Crystal & Space group & Case & Method & Volume [Å³ per atom] & expt. \\
\hline
InGaZnO4 & R3m & - & GGA-PBEsol & 12 & - \\
SrB2PbS6 & R-3 & - & r²SCAN & 24 & - \\
4H-tin disulfide & - & - & r2SCAN+D3(BJ) & 23 & - \\
CaSnO3 & P4/mbm & - & rigid-ion Morse (force field) & 13 & CaSnO3 (Pm-3m): volume 10.97 Å³/atom (diffraction) \\
CaYPd4Si2P2 & P4mm & +1% uniaxial strain along [110] & PET-OMat-S (machine-learned potential) & 17 & - \\
trigonal CoAuAgSn$_2$ & P3m1 & spins ferromagnetic & GGA-PBEsol & 19 & - \\
tetragonal Ni$_2$BiCuIn$_8$ & P422 & - & optPBE-vdW & 23 & - \\
Al8PAs5Sb2 & R3m & - & GGA-PBEsol & 24 & - \\
tetragonal Co$_4$PtAl$_3$ & P4mm & - & PET-OMat-S (machine-learned potential) & 13 & - \\
TiNiAl4 & F222 & - & SevenNet-0 (machine-learned potential) & 15 & - \\
hexagonal Rh$_5$Pt & P$\bar{6}$2m & - & PET-OMat-S (machine-learned potential) & 14 & - \\
Fe8Ag & I4/mmm & -2.4% biaxial strain in the (001) plane & PET-OMat-S (machine-learned potential) & 12 & - \\